Simulation summary

At the HSE (33% exact exchange) defect energies in mass action level, GaSb with Be impurities at 10^19.72 cm⁻³, grown at 700 °C under conditions corresponding to 0.8 on a scale from anion-poor (0) to anion-rich (1) shows a log10 of the p-type carrier density in 1/cm³ of 19.72, a log₁₀ of the charge carried by compensating defects in e per cm³ of 16.46, a log10 dopant solubility [cm^-3] of 20.20 and a supersaturation expressed as a chemical potential difference of -0.246 eV.
According to DFT (PBE), CaNb$_{4}$ in P4/nmm, no. 129 (no spin) has a calculated band gap of 0.00 eV.
According to r2SCAN meta-GGA, the (001) surface of SrRhGe in Pnma has a surface energy γ of 0.50 J/m^2.
According to r2SCAN meta-GGA, K$_{2}$CdThO$_{4}$ in P2/m, no. 10 has a r2SCAN-calculated ε$_{inf}$ of 3.55.
According to the study of a defect in HSE06 (on r2SCAN+rVV10's structures), hydrogen at an interstitial site in TlLaTe$_{2}$ in R$\bar{3}$m, no. 166 has a HSE06 defect acceptor level above the VBM of 0.11 eV and a distance of the deepest charge transition level from the closer band edge, calculated with HSE06 of 0.11 eV.
Measurements on InP (F-43m) find a volume of 25.03 Å³/atom (diffraction). According to r2SCAN+rVV10, indium phosphide has a mean atomic volume of 25.5 Å³ per atom.
At the r2SCAN+rVV10 level, Ca$_{2}$Y$_{3}$Au$_{4}$ in I4/mmm, no. 139 shows a formation enthalpy of -0.79 eV atom⁻¹.
At the r2SCAN meta-GGA level, ZnNa3B5O10 in P2_1/c shows a net magnetization of 0.00 μB per atom.
At the optB86b-vdW level, TlGaF$_{6}$ in P312, no. 149 shows a formation enthalpy of -2.27 eV atom⁻¹.
At the r2SCAN+rVV10 level, double perovskite cesium sodium bismuth chloride shows a ρ of 3.78 g/cm³, a formation energy with respect to competing phases of -12 meV atom⁻¹ and an atomisation energy per atom of 3.25 eV atom⁻¹.
According to r2SCAN meta-GGA, the (10-12) surface of Tb3CuSnS7 in P63 (remark: may be polar) has a surface energy γ of 0.73 J/m^2.
At the r2SCAN+rVV10 level, Rb$_{2}$SeCl$_{6}$ in Fm$\bar{3}$m, no. 225 shows a formation enthalpy of -1.41 eV atom⁻¹.